formula & space group & case & method & remark & result & expt. \\
\hline
TaMoSe$_{4}$ & Pm, monoclinic & isolated sheet, thickness of 2 layers & HSE06+D3(BJ) & - & work function 5.70 eV & - \\
Mn$_{2}$FeGeN & I4/mcm, tetragonal & - & BEEF-vdW & doubtful: a missing or small moment may come from starting with too little spin, or none & density of states within about 0.4 eV of the Fermi level 1.103 states/eV per atom & - \\
CoCuF$_{6}$ & R$\bar{3}$, rhombohedral & Co-site Fe (FeCo), 1/4 substitution & DFT-PBEsol & doubtful & density of states within about 0.4 eV of the Fermi level 0.553 states/eV per atom; spin polarisation near the Fermi level -41.60 %; net spin moment of the cell 9.629 μB; largest spin moment on one atom 3.064 μB & - \\
La$_{2}$Zn$_{6}$SiGe & Amm2, orthorhombic & - & N12 & - & volume 18.5 Å³/atom & - \\
Gd$_{2}$Co$_{2}$Pb$_{5}$Si & Amm2, orthorhombic & - & DFT-PBEsol & - & formation energy -0.12 eV/atom & - \\
ScTi$_{4}$Rh$_{5}$ & P4/mmm, tetragonal & (110) face, d$_{slab}$ = 8.4 Å & DFT-r2SCAN & - & work function 4.19 eV & - \\
yttrium zirconate & C2/m, monoclinic & (010) face, d$_{slab}$ = 14.1 Å & HSE12 & - & ionization potential 7.01 eV & - \\
indium(II) bromide & Pnna, orthorhombic & (001) face, d$_{slab}$ = 5.2 Å & MS1 & doubtful: it includes the strain energy of another functional's geometry & surface energy 0.03 J/m2 & - \\
Cs$_{3}$TaO$_{4}$ & I$\bar{4}$2m, tetragonal & (100) face, d$_{slab}$ = 15.3 Å & HSE12s & - & computed band gap 4.06 eV & - \\
Ag8Sn3 & C2/m & - & DFT-PBEsol & - & volume 18.5 Å³/atom & - \\
Y2Cu3GaGe4 & P-4m2 & neutral Y-on-Ge antisite (site 2 of 3), 30-atom cell, from the pure elements & rev-vdW-DF2 & doubtful: it includes the strain energy of another functional's geometry & formation energy 1.17 eV & - \\
CrZrCN & R3m & (11-20) surface, 4.7 Å film & DFT-PBEsol & not the ground state & work function 3.60 eV & - \\
Ti$_{3}$Ir$_{2}$Pt & - & (101)-oriented film, ~11 Å thick ({301} of the parent tetragonal lattice), outermost Ir replaced by Ni & DFT-PBEsol & - & density of states within about 0.2 eV of the Fermi level 1.105 states/eV per atom & - \\
InGaSe$_{3}$ & Cc, monoclinic & (010) face, d$_{slab}$ = 6.0 Å & DFT-HSE06 & - & computed band gap 2.41 eV & - \\
chalcopyrite zinc germanium diarsenide & - & Zn-site Si (SiZn), 1/16 substitution & DFT-HSE06 & - & computed widest gap near the Fermi level 0.693 eV & undoped ZnGeAs2 (chalcopyrite, I-42d): band gap 1.15 eV (at Γ) \\
Y$_{2}$PdAs$_{2}$ & P6$_{3}$mc, hexagonal & - & DFT-PBEsol & - & volume 21.2 Å³/atom & - \\
KYbS$_{2}$ & - & (11$\bar{2}$0)-oriented film, around 8 angstroms thick, outermost potassium swapped out for sodium & DFT-PBEsol & - & mean distance to the nearest neighbour 2.696 Å; height between the outermost atoms 5.984 Å; distance from a replaced site to the nearest atom of the rest of the film 2.865 Å & - \\
Hf$_{3}$Zr$_{3}$C$_{4}$N$_{2}$ & P$\bar{3}$m1, trigonal & - & HSEsol & - & density of states within about 0.4 eV of the Fermi level 0.153 states/eV per atom & - \\
Ga3AlP2Sb2 & C2 & Se substituting for P, 1 in 8 & DFT-HSE06 & doubtful & substitution energy 0.78 eV & - \\
Ta$_{4}$W$_{3}$ & Cm, monoclinic & (010) face, d$_{slab}$ = 8.0 Å & HSEsol & - & work function 4.04 eV & - \\
In$_{5}$AlP$_{2}$As$_{4}$ & P3m1, trigonal & - & DFT (LDA) & doubtful: it includes the strain energy of another functional's geometry & formation energy -0.22 eV/atom & - \\
BaIrP & P2$_{1}$3, cubic & P-site Se (SeP), 1/8 substitution & SCAN+rVV10 & - & density of states within about 0.4 eV of the Fermi level 0.262 states/eV per atom & - \\
Ga$_{4}$Al$_{2}$P$_{3}$As$_{3}$ & Pm, monoclinic & neutral P-on-As antisite (PAs) (site 2 of 3), pure-element reservoirs, 24-atom supercell & DFT (LDA) & doubtful: it includes the strain energy of another functional's geometry & formation energy -0.15 eV & - \\
VTaNbC$_{3}$ & P3m1, trigonal & neutral Ta-on-Nb antisite (Ta$_{\mathrm{Nb}}$) (site 2 of 2), simulation box of 48 atoms & DFT-r2SCAN & doubtful: the cell may not be fully relaxed & largest shift of a host atom 0.032 Å & - \\
Cd$_{3}$ZnO$_{4}$ & Pmn2$_{1}$, orthorhombic & O-site P (PO) (site 2 of 3), 1/16 substitution & DFT-r2SCAN & - & computed gap between filled and empty levels 0.062 eV & - \\
Pb$_{2}$SeTe & Pmn2$_{1}$, orthorhombic & (100) face, d$_{slab}$ = 11.4 Å & TM & - & computed band gap 0.65 eV & bulk PbSe0.5Te0.5 (alloy, Fm-3m): band gap 0.3 eV (300 K, optical gap) \\
La2Au3ZnGa4 & P-4m2 & neutral H interstitial, 30-atom cell & DFT-r2SCAN & - & density of states within about 0.4 eV of the Fermi level 0.404 states/eV per atom & - \\
Sc$_{4}$Ir$_{3}$Ag & R$\bar{3}$m, rhombohedral & neutral Ir-on-Ag antisite (IrAg), simulation box of 32 atoms & r2SCAN+SOC & - & density of states within about 0.4 eV of the Fermi level 0.423 states/eV per atom & - \\
gamma-Ba$_{4}$Ta$_{2}$O$_{9}$ & P6$_{3}$/m, hexagonal & Ta-site Re (ReTa), 1/4 substitution & r2SCAN+D3(BJ) & - & net spin moment of the cell 2 μB; largest spin moment on one atom 0.960 μB & - \\
Hf$_{2}$RuSi$_{2}$ & C2/m, monoclinic & (010) face, d$_{slab}$ = 6.0 Å & DFT-PBEsol & - & computed band gap 0.00 eV & - \\
Bi$_{2}$PoSe$_{2}$ & R3m, rhombohedral & - & HSE06+D3(BJ) & - & computed smallest direct gap 0.616 eV; hole mass (harmonic mean over directions) 0.247 m_e & - \\
Mn$_{2}$IrCo$_{2}$PdGa$_{2}$ & P$\bar{4}$m2, tetragonal & - & DFT-PBEsol & - & magnetic moment 1.13 μB/atom & - \\